Simulation summary

Sc₂InN₃ (space group I4/mmm) / DFT-PBE / C33 300.8 GPa / C44 133.5 GPa / ν_H 0.227 / speed of sound (longitudinal, polycrystalline) 7.827 km/s / v_t (polycrystal) 4.650 km/s / elastic Debye temperature θ_D 668.2 K
hexagonal diamond Si (space group P6₃/mmc) / Stillinger-Weber (force field) / average volume per atom 20.0 Å^3/atom; vs measured: Si (Fd-3m): volume = 20.02 Å³/atom (298 K, diffraction)
RuZrTiN3 (space group P3m1) / DFT-PBEsol / electronic density of states near the Fermi level (within about 0.2 eV) 0.386 states/eV per atom
Sn5Ge3O8 (space group P4mm), P4mm order with 33% unlike pairs / SevenNet-l3i5 (machine-learned potential) (remark: doubtful: it includes the strain energy of another functional's geometry) / E_form -1.18 eV/atom
Ba₂HfO₄ (space group I4/mmm) / hybrid DFT (HSE06) / theoretical E_gap 4.97 eV
Ag₂GeO₂ (space group C2/c), uniaxially strained by +3% along [001] / r²SCAN+rVV10 / theoretical direct gap E_g,dir 1.921 eV
Hf3InN4 (space group Pm-3m) / SevenNet-l3i5 (machine-learned potential) / Hill-averaged shear modulus G_H 99.99 GPa / Hill Young's modulus E_H 267.6 GPa / C11 469.9 GPa / C12 178.8 GPa / C44 77.45 GPa / ν_H 0.338
alpha-quartz GeO₂ (space group P3₁21), under 5 GPa / PBEsol0 / theoretical direct gap E_g,dir 5.726 eV; vs measured: GeO2 (hexagonal, quartz type, P3121) at ambient pressure: band gap = 6.6 eV
antiperovskite Fe₃GaC / PET-OMat-S (machine-learned potential) / Hill-averaged shear modulus G_H 116.8 GPa / Hill Young's modulus E_H 293.3 GPa / C11 416.2 GPa / C12 92.41 GPa / C44 93.60 GPa / ν_H 0.256
Li₂KInF₆ (space group Fm3̄m) / DFT-PBEsol / E_form -2.37 eV/atom
TiSTe, 2D form / DFT-PBEsol / E_vac − E_F 5.07 eV
Sn₂Si₃CGe₄ (space group R3m), under 4 GPa / vdW-DF / average volume per atom 22.7 Å^3/atom
WV₃C₄ (space group P3̄m1) / PET-MAD-S 1.6 (machine-learned potential) / C44 206.3 GPa
ordered InAs₀.₅Sb₀.₅ (space group P4̄m2) / DFT-PBE / lattice parameter a 4.540 Å / lattice constant c 6.407 Å / mass density 5.360 g cm⁻³ / average nearest-neighbor distance ⟨d_NN⟩ 2.749 Å
CaBr₂ (space group Pnnm), at the lattice parameters of CaCl₂ / DFT (LDA) / theoretical direct gap E_g,dir 3.800 eV
ZrRe₂O₈ (space group P3̄m1) / DFT (r2SCAN) / electronic density of states near the Fermi level (within about 0.4 eV) 0.424 states/eV per atom
MnGa (space group P4/mmm), at the lattice parameters of TiGa / DFT-PBE / theoretical E_gap 0.00 eV
BiSbSeTe₂ (space group C2/m), (100) plane strained biaxially by -0.8% / r²SCAN+D3(BJ) / theoretical direct gap E_g,dir 0.364 eV
HfTa₂Nb₂C₅ (space group Cm), (001) plane strained biaxially by +0.8% / PET-OMAD-S (machine-learned potential) / average volume per atom 11.3 Å^3/atom
BaMoP2O8 (space group P-3m1) / DFT-PBE (remark: doubtful: it includes the strain energy of another functional's geometry) / E_form -2.36 eV/atom
GaPb₃ (space group P6₃/mmc) / SCAN / average volume per atom 28.1 Å^3/atom
ZrSi₂C₃ (space group P6₃mc) / SevenNet-0 (machine-learned potential) / incompressibility 195 GPa
CsRbSc2Se4 (space group C2/m), -1.5% uniaxial strain along [001], other dimensions held / DFT-PBE / directionally averaged hole effective mass (harmonic mean) 0.389 mₑ / elastic strain energy 1.548 meV/atom / uniaxial stress (+ tensile, − compressive) -1.087 GPa
Mo₂C (space group P3̄1m) / DFT-PBE / mass density 8.987 g cm⁻³ / average nearest-neighbor distance ⟨d_NN⟩ 2.110 Å / lattice parameter a 5.229 Å / lattice constant c 4.774 Å / average nearest-neighbor distance at the 3-coordinate Mo site 2.113 Å; vs measured: Mo2C (phase not stated): density = 8.9 g/cm³ (given as specific gravity)
CdB₄Si (space group Pmmm) / DFT-PBEsol / E_form 0.52 eV/atom
TaNbW₂Te₈ (space group P6̄m2) / rev-vdW-DF2 / mass density 8.734 g cm⁻³ / average nearest-neighbor distance ⟨d_NN⟩ 2.775 Å / lattice parameter a 3.613 Å / lattice constant c 27.95 Å / average nearest-neighbor distance at the 3-coordinate Te site 2.775 Å
Si₃GeSn₂ (space group Imm2) / SCAN / average volume per atom 24.9 Å^3/atom
Rh (space group Fm-3m) / DFT-PBE / total DOS at the Fermi energy 1.352 states/eV per atom / mean magnitude of the group velocity on the Fermi surface 5.967 10⁵ m/s / Hill-averaged shear modulus G_H 155.4 GPa / Hill Young's modulus E_H 388.2 GPa / C11 415.1 GPa / C12 179.5 GPa; vs measured: shear modulus = 154.2 GPa, Young's modulus = 379 GPa (293 K, low reliability), C11 = 412.6 GPa (single crystal, 300 K), C12 = 194 GPa (fcc, 300 K)
MnP-type MoAs (space group Pnma) / rSCAN / theoretical E_gap 0.00 eV
Co₃NiSi₈ (space group Cmmm), (010) plane strained biaxially by +1% / DFT-PBE / largest Si–ligand distance in the first coordination shell 2.360 Å / out-of-plane strain ε_⊥ for the (010) orientation -1.183 %
TiCrC2 (space group P4/mmm) / SCAN (remark: not the ground state) / magnetic moment per atom 0.44 μ_B/atom
NaMnO₂ (space group C2/m), at the lattice parameters of NaNiO₂ / DFT (r2SCAN) / maximum local spin moment 3.692 μ_B; vs measured: unstrained NaMnO2 (C2/m): ordered moment = 2.92 μB (for Mn, neutron powder diffraction)